With WC, we obtain for Pt6Hf2C [Fm-3m] (in the unit cell of Hf2Rh6C) a computed energy band gap of 0.0 eV.
With rVV10, we obtain for C2H2BClF3N [P-1] (at 1.5 gigapascals) an atomic volume of 11 Å³/atom. Experiment gives C2H2BClF3N (P-1) at ambient pressure a volume of 12.98 Å³/atom (173 K, diffraction).
Calculations on K6Fe2O5 [Cm] (+1.6% uniaxial strain along [001]) with r2SCAN yield a largest local magnetic moment (spin contribution) of 3.453 Bohr magnetons, a strain energy of 0.395 meV atom⁻¹ and an axial stress under uniaxial loading (tensile positive) of 0.477 GPa.
Calculations on LuYSi2 [Amm2] with LDA (remark: doubtful: it includes the strain energy of another functional's geometry) yield a ΔH_f of -0.9 eV/atom.
With B1WC, we obtain for C9Fe3O9Te2 [P-1] (at 1 GPa) a computed energy band gap of 2.7 eV.
With PBEsol, we obtain for manganese hexafluorozirconate [R-3] a min. optical phonon freq. at Γ (imag. as negative) of 18.78 1/cm.
With PBEsol, we obtain for Al2In6O [Fm-3m] (in the unit cell of Y6Al2O) a DOS near E_F (about ±0.2 eV) of 0.486 states/eV per atom.
Calculations on Ir2Ge3 [C2/c] with optB88-vdW yield a DOS near E_F (about ±0.2 eV) of 0.258 states/eV per atom.
Calculations on lanthanum orthotantalate [Pbca] ((001) plane strained biaxially by -2.4%) with rev-vdW-DF2 yield a conduction-band effective mass of 0.54 m0.
With LDA, we obtain for Na2AgAuSe2 [P-6m2] (on the lattice of Na2AgAuTe2) a DOS near E_F (about ±0.2 eV) of 0.051 states/eV per atom.
With r2SCAN, we obtain for Ni2CoFeB4 [Pm] a DOS near E_F (about ±0.2 eV) of 0.399 states/eV per atom.
With HSE06, we obtain for V7Cr [I4/mmm] a computed energy band gap of 0.0 eV.
Calculations on PbSn2ZnTe4 [P4mm] with r2SCAN yield a lattice constant a of 4.455 angstrom, a unit cell dimension c of 12.62 angstrom, a density of 6.764 g/cm³ and an average nearest-neighbour interatomic distance of 2.971 angstrom.
With r2SCAN, we obtain for Mo2V2O7 [C2/m] a mean Mo-site bond distance (CN = 5) of 1.970 angstrom.
Calculations on PdCo2Pt5Ni2 [P2/m] (+2% uniaxial strain along [100]) with r2SCAN yield a lattice constant a of 4.703 angstrom, a cell length b of 2.694 angstrom, a unit cell dimension c of 10.98 angstrom, a density of 15.86 g/cm³, an average nearest-neighbour interatomic distance of 2.628 angstrom and a minimum distance from Ni to its nearest neighbors of 2.637 angstrom.
Calculations on AlFe2Ta [P4/mmm] with HSE06 yield a VRH shear modulus G of 161.4 GPa, a polycrystalline Young's modulus (Hill) of 390.5 GPa, an elastic tensor component C11 of 456.3 GPa, an elastic tensor component C12 of 128.6 GPa, an elastic tensor component C13 of 102.1 GPa and an elastic tensor component C33 of 440.4 GPa.
With r2SCAN+D3(BJ), we obtain for NbInS3 [P21/m] a density of 5.153 g/cm³, an average nearest-neighbour interatomic distance of 2.622 angstrom, a lattice constant a of 7.717 angstrom, a cell length b of 3.352 angstrom, a unit cell dimension c of 8.104 angstrom and an interaxial angle β in the conventional cell of 110.9 deg.
With PBEsol, we obtain for Y4AsSb2Se [P2/m] an elastic-constant Debye temperature T_D of 307.5 K.
With r2SCAN, we obtain for Ni4Pt3 [Immm] (without spin polarization) an atomic volume of 13 Å³/atom.
With SevenNet-l3i5 (machine-learned potential), we obtain for SnCaC2O6 [R-3] ((0001) plane strained biaxially by +1.5%) an atomic volume of 14 Å³/atom.
Calculations on W3VS7Te [P3m1] with r2SCAN yield a DOS near E_F (about ±0.4 eV) of 0.126 states/eV per atom, a near-E_F spin polarization of -38.81 % and a largest local magnetic moment (spin contribution) of 0.999 Bohr magnetons.
With PBEsol, we obtain for Cs2CuMnI5Cl [Fmm2] (spins up-up-down) a net spin moment of 0.1 μ_B/atom.
Calculations on Co2Fe2Mn3 [R3m] with MEAM (force field) yield a bulk modulus of 168 GPa.
With MACE-MPA-0 (machine-learned potential), we obtain for Y4BiSbS4 [P4/mmm] a min. optical phonon freq. at Γ (imag. as negative) of -38.70 1/cm.